| crystal | symmetry | measured | theory | formation energy [eV per atom] |
|---|---|---|---|---|
| AcRu$_2$C$_2$ | Fddd | - | r2SCAN | -0.08 |
| ScAu$_2$ | I4/mmm | formation enthalpy -250.2 kJ/mol, or -0.8644 eV/atom (high-temperature direct synthesis calorimetry) | r2SCAN+rVV10 | -0.87 |
| Y$_{10}$Mg$_{11}$In$_{12}$O$_{44}$ | P$\bar{1}$ | - | r2SCAN | -2.78 |
| CsRh$_2$Sb$_2$ | I4/mmm | - | r2SCAN+rVV10 | -0.57 |
| KCuSc$_2$Te$_4$ | P2/m | - | r2SCAN+rVV10 | -1.19 |
| CeOs$_3$ | Pm$\bar{3}$m | - | PBE | 0.28 |
| TiSiSe | Pnma | - | r2SCAN+rVV10 | -0.78 |
| ilmenite potassium metaantimonate | - | - | r2SCAN | -1.78 |
| Rb$_3$BiBr$_6$ | R$\bar{3}$ | - | r2SCAN+rVV10 | -1.53 |
| ZnScON | P3m1 | - | HSE06+D3 | -1.97 |
| Cs2CF6 | P-4 | - | r2SCAN | -2.35 |
| ZnTiSb$_2$O$_6$ | R3 | - | r2SCAN+rVV10 | -2.02 |
| NaAcSiSe$_4$ | Ama2 | - | r2SCAN | -1.44 |
| Y$_3$ThP$_4$ | Cmmm | - | r2SCAN | -1.85 |
| BaAl$_3$ | Pmmm | - | r2SCAN | -0.25 |
| chalcopyrite-type CuPN$_2$ | - | - | r2SCAN | -0.27 |
| β-yttrium fluorosulfide | - | - | r2SCAN | -3.31 |
| Y$_2$MgGa$_2$ | P4/mbm | - | PBE | -0.57 |
| Ba$_4$Zn$_2$SiSb$_3$ | Cm | - | PBEsol | -0.72 |
| Ca$_2$AlNbO$_6$ | P2$_1$/c | - | r2SCAN | -3.29 |
| InSiAsO$_6$ | P312 | - | r2SCAN | -2.05 |
| Au3O | P63/m | - | r2SCAN | 0.36 |
| W$_3$TcGeAs$_5$ | Cm | - | r2SCAN | -0.15 |
| Cs4LiAlO4 | I-4 | - | PBE | -1.70 |
| KAgCa$_2$Cl$_6$ | Pmmn | - | r2SCAN+rVV10 | -2.27 |
| wolframite-type MgWO4 | P2/c | formation enthalpy -345.2 kcal/mol, or -2.495 eV/atom (298 K) | r2SCAN | -2.65 |
| GeNbS | P4/nmm | - | r2SCAN+rVV10 | -0.66 |
| KNaO | P4/nmm | - | r2SCAN | -1.26 |
| CaAg$_2$ | Imma | formation enthalpy -0.2498 eV/atom (KHg2 type, solution calorimetry) | r2SCAN | -0.28 |
| rocksalt lutetium nitride | - | formation enthalpy -72.2 kcal/mol (NaCl type) | r2SCAN | -2.07 |
| LiCuO$_2$ | Cmme | - | r2SCAN+rVV10 | -1.27 |
| K$_2$H$_2$TeO$_5$ | P$\bar{1}$ | - | r2SCAN | -1.41 |